First-principles data

rSCAN predicts that CaIn2 (P63/mmc) has a calculated band gap E<sub>g</sub> of 0.00 eV.
PBE gives AlAuMn<sub>2</sub> (Pmmm) ((001) biaxial strain, ε = -1.5%) a calculated band gap E<sub>g</sub> of 0.00 eV.
mBJ gives CaZn3O4 (Amm2) (+1% biaxial strain in the (010) plane) a calculated band gap E<sub>g</sub> of 3.10 eV.
HSE06@PBE predicts that Al<sub>3</sub>B<sub>5</sub>N<sub>8</sub> (Cm) (-1% [100] uniaxial strain) has a calculated band gap E<sub>g</sub> of 4.61 eV.
r²SCAN+rVV10 gives WGeO<sub>4</sub> (Pnna) a calculated band gap E<sub>g</sub> of 1.45 eV.
PBEsol gives Al<sub>2</sub>In<sub>4</sub>As<sub>3</sub>Sb<sub>3</sub> (P3m1) (+1.6% uniaxial deformation along [11-20], cell otherwise fixed) a calculated band gap E<sub>g</sub> of 0.00 eV.
PBEsol+D3 predicts that Al<sub>4</sub>Se<sub>3</sub>S (P3m1) (in the unit cell of Ga<sub>4</sub>Se<sub>3</sub>S) has a calculated band gap E<sub>g</sub> of 0.93 eV.
LDA gives Ta4WTi2C7 (Cm) a calculated band gap E<sub>g</sub> of 0.00 eV.
PBE+D3(BJ) predicts that GaTlSeTe (P3m1) (remark: doubtful: the gap is so narrow that the bands may be crossed or inverted) has a calculated band gap E<sub>g</sub> of 0.02 eV.
GW (G0W0@PBE) predicts that B1 AlN (+2% uniaxial deformation along [111], cell otherwise fixed) has a calculated band gap E<sub>g</sub> of 5.59 eV. Experiment gives unstrained AlN (wurtzite, P63mc) a band gap of 6.2 eV (300 K, direct).
r²SCANh predicts that AlGa<sub>2</sub>N<sub>3</sub> (P3m1) (ordered P3m1 structure with 33% unlike-atom pairs) has a calculated band gap E<sub>g</sub> of 3.66 eV. Measurements on AlGa2N3 (alloy, P63mc) find a band gap of 4.09 eV (film, photoluminescence peak).
rSCAN gives SnZnAc<sub>2</sub> (Fm-3m) a calculated band gap E<sub>g</sub> of 0.00 eV.